Calculated properties

1. Pt4Ge3As2Se3 (R3, No. 146): r2SCAN heat of formation -0.60 eV per atom
2. CsLi2BAs2 (I4/mmm): r2SCAN ε_∞ 5.93
3. Cu2Ga3Se4Br3 (Pm, No. 6): r2SCAN+D4 (remark: or more) hole effective mass in the heaviest direction 50 m_e
4. VSbO4 (P2_1/m, No. 11): r2SCAN ε_∞ 4.59
5. Na2CuAuH6 (I4/mmm, No. 139): r2SCAN net magnetization 0.00 μ_B/atom
6. CuGeSe2Br (Pmn2_1, No. 31): HSE06 calculated minimum direct band gap 0.42 eV
7. Y3H4Cl2 (P-3m1, No. 164): PBE volume 17.6 Å^3/atom
8. YbNi2Al3 (P6/mmm): the Hubbard-I limit (on PBEsol, with multiplets scaled to measurement) f-ion valence in the Hubbard-I approximation 3, valence-band-to-f charge-transfer energy in the Hubbard-I approximation 0.7 eV
9. TiNi2ZnAl4 (I4/mmm, No. 139): r2SCAN ħω_p (r²SCAN) 3.86 eV, line resistivity at 8 nm linewidth and 300 K (square cross-section, r2SCAN) 28.4 μΩ·cm, electrical resistivity due to phonon scattering at 77 K, calculated with Ziman's formula and the r2SCAN functional 1.85 μΩ·cm, temperature coefficient of the phonon-limited resistivity at room temperature 0.40 % per K, r2SCAN Drude scattering time τ at room temperature 17.8 fs, r2SCAN electrical resistivity anisotropy ratio (max/min) 1.49
10. Li2InSbS4 (P2/c, No. 13): r2SCAN heat of formation -0.89 eV per atom
11. KNbN2 (R-3m, No. 166), temperature: 600, bands: hse06, doping: 21: Boltzmann transport at a constant relaxation time (r2SCAN's bands fitted to HSE06's, with spin-orbit coupling) Seebeck coefficient at 600 K and an electron concentration of 10²¹ cm⁻³ in the constant relaxation time approximation -87 μV K⁻¹, electron conductivity effective mass at n = 10²¹ cm⁻³ and 600 K 0.74 m_e, complexity factor N_v*K* for n-type doping of 10²¹ carriers/cm³ at 600 K 3.0, power factor S²σ at optimal electron doping at 600 K for a relaxation time of 10 fs 30.5 μW/(cm K²), best-axis power factor S²σ at optimal electron doping at 600 K for a relaxation time of 10 fs 34.8 μW/(cm K²), thermoelectric power factor (PF) anisotropy ratio, best/worst axis, with electron doping optimized for the best axis (T = 600 K) 1.6
12. GeF3 (R-3): DD-r2SCANH with spin-orbit coupling calculated bandgap 7.97 eV
13. Re3BeAlSi4 (P1, No. 1): time-dependent LDA energy loss at the strongest EEL peak by time-dependent density functional theory 22.5 eV
14. K4BeSb2 (R-3m): r2SCAN volume 40.6 Å^3/atom
15. Sc2H2O (P-3m1, No. 164): r2SCAN volume 9.6 Å^3/atom
16. SrSnS3 (Pnma, No. 62): HSE06+D3 heat of formation -1.35 eV per atom
17. ZrMoP (P-62m): a learned potential, Reuss's bound at 300 K, on a structure that the potential relaxed and DFT didn't MLFF Reuss bound on the bulk modulus at room temperature 205.2 GPa
18. Rb2TlCl3 (P-3m1, No. 164): r2SCAN+rVV10 D_calc 4.66 g cm⁻³, decomposition energy ΔE_d (compound minus competing phases) 2 meV atom⁻¹, cohesive energy per atom 3.25 eV per atom
19. spinel CdIn2O4: r2SCAN D_calc 6.93 g cm⁻³, decomposition energy ΔE_d (compound minus competing phases) -17 meV atom⁻¹, cohesive energy per atom 4.16 eV per atom [experimental value: density = 6.92 g/cm³ (spinel, powder)]
20. KNbB2O6 (Cc, No. 9): r2SCAN+rVV10 lowest optical phonon frequency 46 cm^-1, ω_max(Γ) with LO–TO splitting 1521 cm^-1, summed width of the hyperbolic frequency windows 780 cm^-1, lowest IR-active phonon frequency 46 cm^-1
21. BaIn2Po4 (I-4, No. 82): r2SCAN+rVV10 D_calc 7.01 g cm⁻³, decomposition energy ΔE_d (compound minus competing phases) 59 meV atom⁻¹, cohesive energy per atom 3.17 eV per atom
22. Tl2SnBr2F4 (C2/m, No. 12): HSE06 calculated minimum direct band gap 4.60 eV
23. PdSi3P4 (P-43m, No. 215): r2SCAN+rVV10 net magnetization 0.00 μ_B/atom
24. SbSCl (C2/m, No. 12): r2SCAN+D4 net magnetization 0.00 μ_B/atom